Task: estimate the r²SCAN result for Cs3AuGe4 (space group Pmmn, #59) (-1.2% equibiaxial strain in (001)).
Answer: V/N 36.0 Å3/atom
When unstrained Cs3AuGe4 (Pmmn) is measured, the volume is 35.69 Å³/atom (diffraction).

Q: What does PET-OMat-S+D3(BJ) (machine-learned potential) give for CH4N2Se (space group Pmc21, #26)?
A: The V/N is 11.5 Å3/atom.

Q: What does PBEsol give for A15 Mo3Pt (space group Pm-3n) (-1% biaxial strain in the (001) plane)?
A: The V/N is 15.0 Å3/atom.
In experiments on unstrained Mo3Pt (Pm-3n), the volume is 15.50 Å³/atom (diffraction).

Task: estimate the HSE06 result for HfFeNiSi2 (space group I-4m2, #119).
Answer: V/N 13.1 Å3/atom